First-principles data

## BaTb2O4 (Pnma)
r2SCAN results
volume: 15.8 A^3/atom

## AgCuCdSnSe4 (I-4, No. 82)
r2SCAN results
volume: 26.2 A^3/atom

## ScB3O6 (C2, No. 5)
r²SCANh results
volume: 11.4 A^3/atom

## CsCl-type ThBi
r2SCAN results
volume: 30.9 A^3/atom

## Co2GaGe (Fm-3m, No. 225)
r2SCAN results
volume: 11.8 A^3/atom

## ZrGa (I41/amd, No. 141)
r2SCAN results
volume: 19.2 A^3/atom
measured: volume 19.20 Å³/atom (diffraction)

## IrSb2 (P21/c, No. 14)
r²SCAN+rVV10 results
volume: 22.1 A^3/atom

## FeIrO4 (I41md, No. 109)
r²SCAN+U results
volume: 10.6 A^3/atom